{"formula": "Ga6P5As", "sg": "Pmm2", "case": "neutral P vacancy (site 1 of 3), 24-atom cell", "xc": "MS2", "calculated widest gap in the density of states around E_F [eV]": 0.234, "calculated HOMO-LUMO gap [eV]": 0.000}
{"formula": "YAgO2", "sg": "P63/mmc", "case": "Hg substituting for Ag, under +1.2% of biaxial strain in the (0001) plane (on the ordered crystal's own axes), 1 in 8", "xc": "HSE06@PBE", "calculated widest gap in the density of states around E_F [eV]": 1.732, "calculated HOMO-LUMO gap [eV]": 0.868, "M_tot per cell [Bohr magnetons]": 1, "largest local spin magnetic moment μ_spin [Bohr magnetons]": 0.229}
{"formula": "B1 CdO", "case": "Cr-for-Cd substitution (CrCd), 6.25% Cr-doped", "xc": "HSE06", "remark": "doubtful: the moment doesn't fit the electron count, so bands are partly filled on this k-mesh", "calculated widest gap in the density of states around E_F [eV]": 0.414, "calculated HOMO-LUMO gap [eV]": 0.000, "M_tot per cell [Bohr magnetons]": 3.75, "largest local spin magnetic moment μ_spin [Bohr magnetons]": 2.906, "expt.": "undoped CdO (Fm-3m): optical gap 2.5 eV"}
{"formula": "SnScSbTe4", "case": "neutral Sn-on-Sb antisite in a sheet, 28-atom cell", "xc": "LDA", "calculated widest gap in the density of states around E_F [eV]": 0.527, "calculated HOMO-LUMO gap [eV]": 0.000}
{"formula": "zinc-blende BeSe", "sg": "F-43m", "xc": "HSEsol", "calculated widest gap in the density of states around E_F [eV]": 3.459, "calculated HOMO-LUMO gap [eV]": 3.459, "expt.": "band gap 4.2 eV"}
{"formula": "rutile GeO2", "case": "N-for-O substitution (NO), substituted fraction x = 1/16", "xc": "GGA-PBEsol", "calculated widest gap in the density of states around E_F [eV]": 0.606, "calculated HOMO-LUMO gap [eV]": 0.606, "expt.": "undoped GeO2 (rutile, P42/mnm): band gap 4.6 eV"}
{"formula": "rutile-type SiO2", "case": "neutral vacant O site (VO), (001)-oriented, in-plane biaxial strain of +1.2%, supercell size 24 atoms", "xc": "GGA-PBE", "calculated widest gap in the density of states around E_F [eV]": 3.413, "calculated HOMO-LUMO gap [eV]": 3.413, "expt.": "undoped SiO2 (P42/mnm): optical gap 8.75 eV (single crystal, 290 K, optical absorption threshold)"}
{"formula": "trigonal K2TiF6", "sg": "P-3m1", "case": "Tl-for-K substitution (TlK), substituted fraction x = 1/6", "xc": "r²SCAN", "calculated widest gap in the density of states around E_F [eV]": 3.916, "calculated HOMO-LUMO gap [eV]": 3.916}
{"formula": "trigonal ordered Mg0.5Zn0.5O", "sg": "P3m1", "case": "N-for-O substitution (NO) (next to 1 Mg and 3 Zn), 8.33% N-doped", "xc": "GGA-PBE", "calculated widest gap in the density of states around E_F [eV]": 1.297, "calculated HOMO-LUMO gap [eV]": 0.000, "expt.": "Mg0.5Zn0.5O (alloy): band gap 4.5 eV (film)"}
{"formula": "trigonal Si3Ge2Sn", "sg": "P3m1", "case": "neutral H interstitial (H_i), 24-atom simulation cell", "xc": "GGA-PBE", "calculated widest gap in the density of states around E_F [eV]": 0.278, "calculated HOMO-LUMO gap [eV]": 0.000}
{"formula": "GaAl2AsSb2", "sg": "Cm", "xc": "r²SCAN", "calculated widest gap in the density of states around E_F [eV]": 0.922, "calculated HOMO-LUMO gap [eV]": 0.922}
{"formula": "layered LiCoO2", "case": "neutral vacant O site (VO), 28-atom simulation cell", "xc": "BLYP", "calculated widest gap in the density of states around E_F [eV]": 0.728, "calculated HOMO-LUMO gap [eV]": 0.728}
{"formula": "tetragonal Zn2SiO4", "sg": "I-42d", "xc": "mBJ", "calculated widest gap in the density of states around E_F [eV]": 4.742, "calculated HOMO-LUMO gap [eV]": 4.742, "expt.": "Zn2SiO4 (willemite, R-3): band gap 5.4 eV"}
{"formula": "wurtzite CdTe", "case": "Mn-for-Cd substitution (MnCd), +1.6% equibiaxial strain parallel to (0001), Mn doping level 5.56%", "xc": "HSE03", "calculated widest gap in the density of states around E_F [eV]": 1.373, "calculated HOMO-LUMO gap [eV]": 1.373, "M_tot per cell [Bohr magnetons]": 5, "largest local spin magnetic moment μ_spin [Bohr magnetons]": 4.433, "expt.": "CdTe (hexagonal, P63mc): optical gap 1.41 eV (SILAR-grown polycrystalline film, 272 nm thick, grain size about 22 nm)"}
{"formula": "trigonal Cd5BeS3Se3", "sg": "P3m1", "xc": "GGA-PBEsol", "calculated widest gap in the density of states around E_F [eV]": 0.587, "calculated HOMO-LUMO gap [eV]": 0.587}
{"formula": "monoclinic Cd3SSe2", "sg": "Cm", "case": "neutral vacant S site (VS) (site 1 of 2), 36-atom simulation cell", "xc": "PBE0", "calculated widest gap in the density of states around E_F [eV]": 2.995, "calculated HOMO-LUMO gap [eV]": 2.995}
{"formula": "orthorhombic Y2CN3Br", "sg": "Cmmm", "xc": "GGA-PBE", "calculated widest gap in the density of states around E_F [eV]": 1.847, "calculated HOMO-LUMO gap [eV]": 1.847}
{"formula": "rhombohedral ordered Ga0.5Al0.5BN2", "sg": "R3m", "case": "Cd-for-Ga substitution (CdGa), substituted fraction x = 1/4", "xc": "GGA-PBEsol", "remark": "doubtful", "calculated widest gap in the density of states around E_F [eV]": 1.979}
{"formula": "orthorhombic MgCdZn4O6", "sg": "Pmm2", "case": "neutral vacant O site (VO) (next to 1 Cd and 3 Zn), 24-atom simulation cell", "xc": "GGA-PBEsol", "calculated widest gap in the density of states around E_F [eV]": 1.034, "calculated HOMO-LUMO gap [eV]": 1.034}
{"formula": "tetragonal BeZnO2", "sg": "I-42d", "case": "neutral vacant O site (VO), 32-atom simulation cell", "xc": "HSE06@PBE", "calculated widest gap in the density of states around E_F [eV]": 2.741, "calculated HOMO-LUMO gap [eV]": 2.741}
{"formula": "monoclinic In3Al2GaN6", "sg": "Cm", "xc": "HSE06", "calculated widest gap in the density of states around E_F [eV]": 1.757, "calculated HOMO-LUMO gap [eV]": 1.757}
{"formula": "orthorhombic CrVO4", "case": "Mo-for-vanadium substitution (Mo_V), 25% Mo-doped", "xc": "PBE0", "remark": "doubtful: the moment doesn't fit the electron count, so bands are partly filled on this k-mesh", "calculated widest gap in the density of states around E_F [eV]": 2.741, "calculated HOMO-LUMO gap [eV]": 0.000, "M_tot per cell [Bohr magnetons]": 12.75, "largest local spin magnetic moment μ_spin [Bohr magnetons]": 2.998, "expt.": "undoped CrVO4 (orthorhombic CrVO4-type (phase III), Cmcm): band gap 2.62 eV (powder, 300 K, optical absorption)"}
{"formula": "BaMg2Bi2", "sg": "P-3m1", "case": "under +1.5% of biaxial strain in the (0001) plane", "xc": "r2SCAN+D3(BJ)", "calculated widest gap in the density of states around E_F [eV]": 0.976, "calculated HOMO-LUMO gap [eV]": 0.976}
{"formula": "Be2Zn3S4Se", "sg": "R3m", "case": "neutral S vacancy (site 4 of 4), 40-atom cell", "xc": "GGA-PBE", "calculated widest gap in the density of states around E_F [eV]": 0.926, "calculated HOMO-LUMO gap [eV]": 0.926}
{"formula": "monoclinic GaAl5N6", "sg": "Cm", "case": "neutral Ga antisite on the Al site (GaAl) (site 3 of 5), 36-atom simulation cell", "xc": "HSE06@PBE", "calculated widest gap in the density of states around E_F [eV]": 4.805, "calculated HOMO-LUMO gap [eV]": 4.805}
{"formula": "monoclinic ordered Cd0.25Zn0.75S0.75Se0.25", "sg": "Cm", "case": "neutral S self-interstitial (S_i), 32-atom simulation cell", "xc": "r2SCANh+D4", "calculated widest gap in the density of states around E_F [eV]": 2.404, "calculated HOMO-LUMO gap [eV]": 2.404}
{"formula": "orthorhombic ordered SnS1.5Se0.5", "sg": "Ima2", "case": "Fe-for-Sn substitution (FeSn) (next to 5 S and 1 Se), substituted fraction x = 1/8", "xc": "LAK", "calculated widest gap in the density of states around E_F [eV]": 0.506, "calculated HOMO-LUMO gap [eV]": 0.506}
{"formula": "GaAl2As3", "sg": "I-4m2", "xc": "LAK", "calculated widest gap in the density of states around E_F [eV]": 2.106, "calculated HOMO-LUMO gap [eV]": 2.106}
{"formula": "orthorhombic Nb2O5", "sg": "Pbam", "case": "N-for-O substitution (NO) (site 2 of 3), substituted fraction x = 1/20", "xc": "r²SCAN", "calculated widest gap in the density of states around E_F [eV]": 1.384, "calculated HOMO-LUMO gap [eV]": 1.203, "expt.": "undoped Nb2O5 (amorphous): band gap 3.4 eV"}
{"formula": "pyrite-type CdS2", "sg": "Pa-3", "case": "Sb-for-S substitution (SbS), substituted fraction x = 1/16", "xc": "PBE0", "calculated widest gap in the density of states around E_F [eV]": 1.632, "calculated HOMO-LUMO gap [eV]": 0.000}
{"formula": "trigonal CO2", "sg": "P3_121", "case": "B-for-C substitution (BC), substituted fraction x = 1/9", "xc": "PW91", "calculated widest gap in the density of states around E_F [eV]": 6.280, "calculated HOMO-LUMO gap [eV]": 0.000}
{"formula": "ZrTiO4", "sg": "Pmc21", "case": "Cl substituting for O (next to 1 Ti and 2 Zr), 1 in 16", "xc": "HSEsol", "calculated widest gap in the density of states around E_F [eV]": 3.073, "calculated HOMO-LUMO gap [eV]": 1.272, "M_tot per cell [Bohr magnetons]": 1, "largest local spin magnetic moment μ_spin [Bohr magnetons]": 0.262, "expt.": "undoped ZrTiO4 (alloy, Pbcn): band gap 3.65 eV (diffuse reflectance at room temperature)"}